Simulation summary

Q: What does PET-OMAD-S (machine-learned potential) give for ordered VSi₀.₇₅Ge₀.₂₅ (space group R3, no. 146)?
A: The lowest Γ-point phonon frequency excluding acoustic modes (imaginary reported as negative) is 143.4 1/cm.

Q: What does PET-OMat-S+D3(BJ) (machine-learned potential) give for In3GaAlSb5 (space group Cm)?
A: The E_form is -0.04 eV per atom.

Q: What does HISS give for the Mg-Cd-Sc-Zr compound MgCdSc₈Zr₂ (space group I4/mmm, no. 139) (+1.6% isotropic strain within the (110) plane)?
A: The computed bandgap energy is 0.00 eV.

Q: What does MACE-MPA-0 (machine-learned potential) give for the scandium gold oxide ScAuO₃ (space group Cmmm, no. 65)?
A: The volume is 13.5 Å³/atom.

Q: What does HISS+SOC give for the tantalum oxide Ta₂O₅ (space group C2/m, no. 12) (+2% biaxial strain in (100), no Poisson relaxation)?
A: The computed bandgap energy is 5.39 eV.
In experiments on unstrained Ta2O5 (Amm2), the band gap is 4.0 eV (powder, diffuse reflectance).

Task: estimate the hybrid DFT (HSE06) result for Ta4TiN5 (space group P-6m2).
Answer: electronic DOS in a window of about ±0.2 eV centered on the Fermi energy 0.200 states/eV per atom

Task: estimate the DFT (PBEsol) result for Sr2IrH5 (space group I4mm).
Answer: K0 46 GPa

Task: estimate the DFT (PBEsol) result for ordered ZnSe₀.₅Te₀.₅ (space group P3m1, no. 156).
Answer: directionally averaged hole effective mass (harmonic mean) 0.222 mₑ, arithmetic mean of the Voigt and Reuss shear moduli 25.23 GPa, isotropic Young's modulus in the Voigt–Reuss–Hill (VRH) scheme 65.81 GPa, elastic constant C11 91.37 GPa and elastic constant C12 41.37 GPa

Q: What does DFT (r2SCAN) give for Cd₅ZnSSe₅ (space group R3, no. 146) (remark: without LO-TO splitting)?
A: The highest phonon wavenumber at q = 0 (without LO–TO splitting) is 269 1/cm.

Task: estimate the SevenNet-l3i5 (machine-learned potential) result for the Pd-Rh-Pt compound PdRh₂Pt (space group I4̄m2, no. 119).
Answer: volume 14.9 Å³/atom

Task: estimate the DFT (LDA) result for MgZn₃SeSTe₂ (space group Pm, no. 6).
Answer: computed bandgap energy 0.84 eV

Task: estimate the PET-MAD-S 1.6 (machine-learned potential) result for the Nb-Ru-Zn compound NbRuZn₂ (space group P4/mmm, no. 123).
Answer: arithmetic mean of the Voigt and Reuss shear moduli 44.86 GPa, isotropic Young's modulus in the Voigt–Reuss–Hill (VRH) scheme 123.0 GPa, elastic constant C11 225.2 GPa, elastic constant C12 212.2 GPa, elastic constant C13 91.02 GPa and elastic constant C33 220.7 GPa

Q: What does PET-MAD-S 1.6 (machine-learned potential) give for orthorhombic LaTaO₄ (-1.5% isotropic strain within the (100) plane) (remark: without LO-TO splitting)?
A: The highest phonon wavenumber at q = 0 (without LO–TO splitting) is 817 1/cm.
As measured, unstrained LaTaO4 (P21/c) has a highest zone-centre phonon of 832 cm⁻¹ (polycrystal, 97.5% dense, infrared reflectivity fit).

Task: estimate the WC result for Y₂OH₄ (space group R3̄m, no. 166).
Answer: conduction-band effective mass 0.91 mₑ

Q: What does DFT (PBEsol) give for the W-Ta-Pt compound WTa₂Pt (space group P4/mmm, no. 123)?
A: The volume is 16.4 Å³/atom.

Task: estimate the DFT (PBEsol) result for the Ti-Pt-Ag compound TiPtAg (space group P4/nmm, no. 129).
Answer: lowest Γ-point phonon frequency excluding acoustic modes (imaginary reported as negative) 77.67 1/cm